Simulation summary

crystal; symmetry; system; functional; result
LiV3O8; P21/m; elements: metals; r2SCAN; energy of the cheapest swap of two unlike atoms 1.35 eV
K2ZnTe2; Ibam; -; r2SCAN; "density 3.71 g/cm³; energy above competing phases -51 meV/atom; cohesive energy 2.59 eV/atom"
TlF; Pm-3m; -; r2SCAN+rVV10; "shear modulus 13 GPa; Young's modulus 37 GPa"
ScNbC2(10-14) slab; R-3m; -; r2SCAN+rVV10; work function 4.28 eV
Bi8Te3; R-3m; neutral Bi vacancy (V_Bi), under bismuth-rich conditions; r2SCAN; formation energy 0.27 eV
AgCd2InS4; Pmn2_1; -; r2SCAN; volume 25.0 Å³ per atom
Hf8RuTe6(001) slab; Pmmn; -; r2SCAN; surface energy 0.55 J/m²
Cu2CoO3; Pmmn; -; r2SCAN+U; formation energy -0.93 eV per atom
H-phase Ti2AlC(20-21) slab; -; -; r2SCAN; surface energy 2.19 J/m²
Sr3B2S6; C2/c; -; an estimate of Ce³⁺'s light (PBEsol ΔSCF and a learned potential's force constants); "estimated Stokes shift of Ce³⁺ 0.38 eV; estimated width of each of Ce³⁺'s two emission bands at 300 K 238 meV"
LiRh2Zn3; Cmmm; -; r2SCAN; bulk modulus 131 GPa
YInTe2; R-3m; -; r2SCANh; net magnetic moment 0.00 μB per atom
Pd4AgGa(101) slab; C2/m; -; RPBE; "adsorption energy of H by RPBE -0.41 eV; adsorption energy of CO by RPBE -1.45 eV; adsorption energy of H less that of CO by RPBE 1.04 eV"
Cd2CoTeO6; P2_1/c; neutral O vacancy (V_O), under oxygen-rich conditions; r2SCAN+U; formation energy 3.17 eV
Sc6As5Se(10-1) slab; C2/m; -; r2SCAN; work function 3.83 eV
Ga3O3N; Imm2; -; r2SCAN; "density 6.24 g/cm³; energy above competing phases 82 meV/atom; cohesive energy 4.68 eV/atom"
In32PoSe32S15; Imm2; -; HSEsol; "density 4.33 g/cm³; energy above competing phases 49 meV/atom"
MnIr2; I4/mmm; -; r2SCAN; bulk modulus 228 GPa
Ba3BiAs4; Immm; -; r2SCAN+rVV10; "density 5.73 g/cm³; energy above competing phases 44 meV/atom; cohesive energy 3.69 eV/atom; states at Fermi level 0.36 per eV per atom"
CdZn4Te4S; Imm2; Cu in an interstitial position (Cu_i); r2SCAN+rVV10; change of the cell's net moment with one Cu atom added 0.00 μB
Ag3P11; Cm; -; the study of doping limits (r2SCAN, against HSE06's band edges); p-type doping limit above the valence-band top -0.37 eV
BaZn2Si2O7; Cmcm; -; r2SCAN; formation energy -2.68 eV per atom
ordered Sn0.75Ge0.25Te; R3m; -; r2SCAN+rVV10; "shear modulus 23 GPa; Young's modulus 57 GPa"
Ti4Cd2O(20-1) slab; C2/m; -; r2SCAN; surface energy 1.73 J/m²